HSE12s run on cubic Co₂GaIr (F4̄3m) finished: magnetic moment per atom = 0.98 μ_B/atom
HSE06 run on tetragonal HfNi₂Si₂ (I4/mmm), point defect In_Si, 1-in-10 replacement finished: electronic density of states near the Fermi level (within about 0.4 eV) = 0.385 states/eV per atom
r2SCAN run on tetragonal CaMgSb (I4/mmm), (100) facet, 6.6 Å thick film finished: electronic density of states near the Fermi level (within about 0.2 eV) = 0.392 states/eV per atom
LDA run on hexagonal CaGaNi₂ (P6₃/mmc), (112̄0) facet, 10.2 Å thick film (remark: doubtful: it includes the strain energy of another functional's geometry) finished: surface energy γ = 1.72 J m⁻²
HSE06 run on monoclinic ordered Ta₀.₆Nb₀.₄W (P2/m) finished: electronic density of states near the Fermi level (within about 0.4 eV) = 0.682 states/eV per atom
r2SCAN run on tetragonal AgCuGeTe₄Zn (I4̄) finished: lattice parameter along the a axis = 6.130 angstrom, c = 12.29 angstrom
r²SCAN+SOC run on La5RuTe4 (I4/m), (001) surface, 9.6 Å film finished: electronic density of states near the Fermi level (within about 0.2 eV) = 0.649 states/eV per atom
r2SCAN run on orthorhombic Rh₅Ti₆V (Cmmm), (010) facet, 12.9 Å thick film finished: electronic density of states near the Fermi level (within about 0.2 eV) = 0.799 states/eV per atom
r2SCAN run on Al (Fm-3m), (001) surface, 6.0 Å film finished: surface energy γ = 1.14 J m⁻² [experiment: Al (Fm-3m): mean surface energy 0.98 J/m²]
HSE06 run on hexagonal O₆RbScSe₂ (P6₃mc), point defect F_O (4-fold site), 1-in-24 replacement (remark: doubtful) finished: largest on-site spin moment = 0.200 Bohr magnetons
EV93 run on o-P₂Si (Pnma), atomically thin sheet, 3 layers thick finished: calculated band gap E_g = 1.55 eV [experiment: bulk P2Si (Pnma): optical gap 2.06 eV (5.5 K, A-exciton photoluminescence)]
HSE06 run on tetragonal AgBGeO₄ (I4̄), (100) facet, 4.9 Å thick film finished: calculated lowest direct band-gap energy E_dir = 4.298 eV
HSE12 run on Hf₂In₅, (100) thin film, ~10 Å thick, outermost In replaced by Zn finished: electronic density of states near the Fermi level (within about 0.2 eV) = 0.607 states/eV per atom
optPBE-vdW run on rhombohedral CuO₂Sc, point defect As_O, doped with 3.85% arsenic finished: calculated largest spacing between adjacent energy levels near the Fermi level = 1.491 eV, calculated ε(lowest unoccupied) − ε(highest occupied) = 0.121 eV [experiment: undoped CuO2Sc (3-layer polytype, R-3m): optical gap 3.88 eV (powder, UV-vis absorption spectra)]
r²SCAN+SOC run on Mg2YAu2 (I4/mmm), (100) surface, 8.1 Å film finished: electron work function = 3.66 eV
r2SCAN run on tetragonal Cr₅Pd₂V (P4̄m2) finished: Debye temperature Θ_D from the average sound velocity = 404.4 K